Calculated properties

When epsilon-InAu3 is calculated with revPBE+D3, the calculated bandgap is 0.00 eV.
We ran rev-vdW-DF2 on a (001) thin film of NiGe (thickness of about 9 Å, with substitution of the outermost Ge by Si) and found that its calculated bandgap is 0.00 eV.
When ordered Si0.5Sn0.5 (Imm2) is calculated with HSE, the calculated bandgap is 0.33 eV.
When Zn4Pd3Ag (R-3m) is calculated with GGA-PBE, the calculated bandgap is 0.00 eV.
When the (11-20) surface plane of Ti2Zr (P-6m2) (thickness t = 9.4 Å) is calculated with r²SCAN, the calculated bandgap is 0.00 eV.
We ran HSE06@PBE on ordered WS0.5Se1.5 (Pmc2_1) and found that its calculated bandgap is 1.39 eV.
We ran PBE0@PBE on the (10-10) surface plane of MgCsCl3 (P6_3/mmc) (thickness t = 18.7 Å) and found that its calculated bandgap is 7.19 eV. In experiments on bulk MgCsCl3 (P63/mmc), the band gap is 8.5 eV.
We ran revTPSS on Sn3HfO8 (Pmmm) and found that its calculated bandgap is 1.80 eV.